DFT results

AlB5N6 [P-6m2] | PBE+D3(BJ) | unit-cell parameter a: 2.641 Å | c-axis lattice parameter: 20.30 Å | calculated density: 2.236 g/cc | avg. NN distance rNN: 1.525 Å
Sc2Ir5NiB2 [P4/mbm] | DFT-PBE | unit-cell parameter a: 9.378 Å | c-axis lattice parameter: 3.026 Å [experimental value: a = 9.221, c = 3.095 Å (298 K)]
WS3 [P4/nmm] | PBE+D3(BJ) | unit-cell parameter a: 6.309 Å | c-axis lattice parameter: 5.701 Å | calculated density: 4.098 g/cc | avg. NN distance rNN: 2.217 Å | min. NN distance for W: 2.124 Å
arsenopyrite (FeAsS) | DFT-PBEsol | unit-cell parameter a: 5.661 Å | b-axis lattice constant: 5.593 Å | c-axis lattice parameter: 5.684 Å | calculated density: 6.492 g/cc | avg. NN distance rNN: 2.224 Å | angle β between the conventional lattice vectors a and c: 112.2 deg [experimental value: a = 5.761, b = 5.684, c = 5.767 Å (single crystal, 298 K, single-crystal X-ray diffraction, on the paper's own axes), density 6.07 g/cm³ (arsenopyrite, specific gravity)]
DyCoO3 [Pnma] | PBE+U | unit-cell parameter a: 5.467 Å | b-axis lattice constant: 7.410 Å | c-axis lattice parameter: 5.165 Å [experimental value: a = 5.417, b = 7.381, c = 5.164 Å (0.25 K, neutron powder diffraction, on the paper's own axes)]
goethite (HFeO2) [Pnma] | DFT-PBE (remark: not the ground state) | unit-cell parameter a: 9.934 Å | b-axis lattice constant: 3.007 Å | c-axis lattice parameter: 4.642 Å | calculated density: 4.255 g/cc | avg. NN distance rNN: 1.409 Å | shortest O–neighbor distance in the first coordination shell: 1.006 Å [experimental value: a = 9.913, b = 3.013, c = 4.58 Å (298 K, diffraction, on the paper's own axes), density 4.3 g/cm³ (goethite, specific gravity)]
TiV2NbO8 [Pmmm] | DFT-PBE | unit-cell parameter a: 2.956 Å | b-axis lattice constant: 6.574 Å | c-axis lattice parameter: 6.636 Å | calculated density: 4.772 g/cc | avg. NN distance rNN: 1.973 Å
MnZnS2 [Cm], +1% (001) biaxial strain | DFT-PBE | unit-cell parameter a: 6.691 Å | b-axis lattice constant: 3.920 Å | c-axis lattice parameter: 6.734 Å | calculated density: 3.674 g/cc | avg. NN distance rNN: 2.361 Å | shortest Mn–neighbor distance in the first coordination shell: 2.353 Å
WS2 [P63/mmc] | PBE+D3(BJ) | unit-cell parameter a: 3.153 Å | c-axis lattice parameter: 12.13 Å | calculated density: 7.888 g/cc | avg. NN distance rNN: 2.408 Å | min. NN distance for W: 2.408 Å [experimental value: a = 3.154 Å (2H), density 7.5 g/cm³ (tungstenite, hexagonal, 283 K)]
Sc2Al5BN8 [P3m1] | DFT-PBE | unit-cell parameter a: 3.168 Å | c-axis lattice parameter: 20.34 Å | calculated density: 3.265 g/cc | avg. NN distance rNN: 1.866 Å
TiSi2O6 [C2], +1.6% biaxial strain in the (001) plane | DFT-PBEsol | unit-cell parameter a: 9.554 Å | b-axis lattice constant: 5.045 Å | c-axis lattice parameter: 5.668 Å | calculated density: 2.433 g/cc | avg. NN distance rNN: 1.648 Å | shortest Si–neighbor distance in the first coordination shell: 1.628 Å
Sr4VO6 [R-3c] | PBE+U | unit-cell parameter a: 9.831 Å | c-axis lattice parameter: 11.89 Å
ordered MoSe0.5Te1.5 [P3m1] | rev-vdW-DF2 | unit-cell parameter a: 3.475 Å | c-axis lattice parameter: 13.79 Å | calculated density: 7.523 g/cc | avg. NN distance rNN: 2.672 Å | shortest Mo–neighbor distance in the first coordination shell: 2.569 Å | distance from molybdenum to the furthest atom in its first coordination sphere: 2.731 Å
YNi2B2C [I4/mmm], external pressure of 15 GPa | DFT-PBE | unit-cell parameter a: 3.460 Å | c-axis lattice parameter: 10.16 Å | calculated density: 6.547 g/cc | avg. NN distance rNN: 1.822 Å | shortest C–neighbor distance in the first coordination shell: 1.472 Å | distance from carbon to the furthest atom in its first coordination sphere: 1.472 Å [experimental value: YNi2B2C (I4/mmm) at ambient pressure: a = 3.527, c = 10.553 Å (100 K)]
W3MoS8 [P-6m2] | PBE+D3(BJ) | unit-cell parameter a: 3.152 Å | c-axis lattice parameter: 24.22 Å | calculated density: 7.203 g/cc | avg. NN distance rNN: 2.406 Å | shortest W–neighbor distance in the first coordination shell: 2.407 Å | distance from tungsten to the furthest atom in its first coordination sphere: 2.407 Å
Co3GeSnS2 [R-3m], -1.5% (0001) biaxial strain | DFT-PBEsol | unit-cell parameter a: 5.038 Å | c-axis lattice parameter: 13.12 Å | calculated density: 7.467 g/cc | avg. NN distance rNN: 2.266 Å | shortest Co–neighbor distance in the first coordination shell: 2.143 Å | distance from cobalt to the furthest atom in its first coordination sphere: 2.143 Å
CaMg2Tb2Mn13 [R-3m] | DFT-PBE | unit-cell parameter a: 5.228 Å | c-axis lattice parameter: 35.54 Å
TaNbO5 [Pm] | DFT-PBEsol | unit-cell parameter a: 3.839 Å | b-axis lattice constant: 3.852 Å | c-axis lattice parameter: 6.772 Å | calculated density: 6.103 g/cc | avg. NN distance rNN: 1.921 Å | angle β between the conventional lattice vectors a and c: 106.0 deg
NiNbS4 [P-6m2], -1.2% biaxial strain in the (0001) plane | PBE+D3(BJ) | unit-cell parameter a: 3.328 Å | c-axis lattice parameter: 10.80 Å | calculated density: 4.487 g/cc | avg. NN distance rNN: 2.349 Å | shortest Ni–neighbor distance in the first coordination shell: 2.228 Å | distance from nickel to the furthest atom in its first coordination sphere: 2.228 Å
SrCd2As2 [P-3m1], +1.2% biaxial strain in the (0001) plane | DFT-PBEsol | unit-cell parameter a: 4.495 Å | c-axis lattice parameter: 7.275 Å | calculated density: 6.031 g/cc | avg. NN distance rNN: 2.819 Å | shortest As–neighbor distance in the first coordination shell: 2.733 Å | distance from arsenic to the furthest atom in its first coordination sphere: 3.162 Å [experimental value: unstrained SrCd2As2 (P-3m1): a = 4.46, c = 7.42 Å]
InGaO3 [R32], -0.5% biaxial strain in the (0001) plane | DFT-PBEsol | unit-cell parameter a: 5.257 Å | c-axis lattice parameter: 13.98 Å | calculated density: 6.923 g/cc | avg. NN distance rNN: 2.027 Å | shortest O–neighbor distance in the first coordination shell: 1.976 Å | distance from oxygen to the furthest atom in its first coordination sphere: 2.086 Å
MnN [I4/mmm] | DFT-PBEsol | unit-cell parameter a: 2.903 Å | c-axis lattice parameter: 4.048 Å | calculated density: 6.711 g/cc | avg. NN distance rNN: 2.024 Å [experimental value: a = 2.994, c = 4.175 Å (synchrotron powder X-ray diffraction)]
FeCo2Ni3 [P2/m] | DFT (LDA) | unit-cell parameter a: 4.252 Å | b-axis lattice constant: 2.409 Å | c-axis lattice parameter: 5.953 Å | calculated density: 9.531 g/cc | avg. NN distance rNN: 2.401 Å | angle β between the conventional lattice vectors a and c: 91.63 deg
Na2Mn2PAs [P4mm], no spin | DFT-PBEsol | unit-cell parameter a: 3.744 Å | c-axis lattice parameter: 7.095 Å | calculated density: 4.371 g/cc | avg. NN distance rNN: 2.482 Å